Ru2PtNi [P2/m] (at 3 GPa) was studied in PET-OMAD-S (machine-learned potential), where its volume equals 13.0 Å³ per atom. Within MACE-MPA-0 (machine-learned potential), WTi2Ge6 [C222, no. 21] (-1.5% (001) biaxial strain) is found to have a volume of 15.4 Å³ per atom. Within MEAM (force field), NiCoFe2 [P4/mmm, no. 123] (-0.5% (100) biaxial strain) is found to have a volume of 11.5 Å³ per atom. Within PET-MAD-S 1.6 (machine-learned potential), CPb3 [P-4m2] (+1% biaxial strain in the (001) plane) is found to have a volume of 28.0 Å³ per atom. β-magnesium silicide was studied in r²SCAN, where its volume equals 21.1 Å³ per atom. Experiment gives it a volume of 21.22 Å³/atom (diffraction). Within GGA-PBEsol, AlGa2InSb4 [Pmm2, no. 25] (-2.4% (001) biaxial strain) is found to have a volume of 29.4 Å³ per atom. GdLuO3 [P3m1] was studied in GGA-PBEsol, where its volume equals 13.0 Å³ per atom. Hf2CN [P4/mmm] was studied in GGA-PBE, where its volume equals 12.1 Å³ per atom.